{"formula": "MgSiF6 (magnesium hexafluorosilicate)", "sg": "I4/m, No. 87", "xc": "HSE", "calculated energy band gap [eV]": 10.01}
{"formula": "InSbTe2", "sg": "R-3m, No. 166", "xc": "GGA-PBE", "calculated energy band gap [eV]": 0.00}
{"formula": "YCu2", "sg": "P6/mmm, No. 191", "xc": "GGA-PBE", "calculated energy band gap [eV]": 0.00, "observed": "YCu2 (Imma): band gap 0 eV (a metal, no gap)"}
{"formula": "Zn2HfSe4", "sg": "Cccm, No. 66", "xc": "HSE", "calculated energy band gap [eV]": 1.03}
{"formula": "Mg2TaN3", "sg": "C2/c, No. 15", "xc": "HSE", "calculated energy band gap [eV]": 1.62}
{"formula": "CsAsF6 (cesium hexafluoroarsenate)", "sg": "R-3, No. 148", "xc": "PBE0", "calculated energy band gap [eV]": 9.10}
{"formula": "MgCuP", "sg": "Pnma", "xc": "HSEsol", "calculated energy band gap [eV]": 0.47}
{"formula": "Cu2NiO3", "sg": "Pmmn", "xc": "r²SCAN", "calculated energy band gap [eV]": 1.08}
{"formula": "Lu3FeOs5", "sg": "R-3m, No. 166", "xc": "DFT-LDA", "calculated energy band gap [eV]": 0.00}
{"formula": "La2IrSi", "sg": "I41md, No. 109", "xc": "r²SCAN", "calculated energy band gap [eV]": 0.00}
{"formula": "Cs2NiF6 (cesium hexafluoronickelate(IV))", "sg": "Fm-3m, No. 225", "xc": "r²SCAN+U", "calculated energy band gap [eV]": 2.96}
{"formula": "TbMg7", "sg": "R-3m, No. 166", "case": "no spin", "xc": "GGA-PBE", "remark": "4f levels left out", "calculated energy band gap [eV]": 0.00}
{"formula": "Rb2PdBrF3", "sg": "Amm2", "xc": "HSE", "calculated energy band gap [eV]": 2.98}
{"formula": "ThGe2O6", "sg": "C2/m, No. 12", "xc": "HSE", "calculated energy band gap [eV]": 5.58}
{"formula": "MgTe", "sg": "Fm-3m", "xc": "r²SCAN", "calculated energy band gap [eV]": 0.99, "observed": "MgTe (phase not stated): band gap 3.6 eV"}
{"formula": "CaWMoO7", "sg": "Pma2, No. 28", "xc": "r²SCAN", "calculated energy band gap [eV]": 4.10}
{"formula": "Zr3NiPd2", "sg": "Cmcm", "xc": "r²SCAN", "calculated energy band gap [eV]": 0.00}
{"formula": "BaSrTi2O6", "sg": "R3m", "xc": "HSE", "calculated energy band gap [eV]": 3.72, "observed": "BaSrTi2O6 (alloy, Pm-3m): band gap 3.46 eV (film, optical absorption edge)"}
{"formula": "SrAl2H8", "sg": "C2/m", "xc": "HSE", "calculated energy band gap [eV]": 4.61}
{"formula": "Ti5Ni3", "sg": "I4/mcm, No. 140", "xc": "r²SCAN", "calculated energy band gap [eV]": 0.00}
{"formula": "FePO4 (iron phosphate)", "sg": "Fddd, No. 70", "xc": "r²SCAN", "calculated energy band gap [eV]": 2.48}
{"formula": "Hf11Ge5O32", "sg": "P-4, No. 81", "xc": "HSE", "calculated energy band gap [eV]": 6.07}
{"formula": "AlSb (aluminum antimonide)", "sg": "I-43d, No. 220", "xc": "HSE", "calculated energy band gap [eV]": 1.40, "observed": "AlSb (sphalerite, F-43m): band gap 1.58 eV (300 K, indirect)"}
{"formula": "FeTiRuO6", "sg": "P21, No. 4", "xc": "r²SCAN+U", "calculated energy band gap [eV]": 0.72}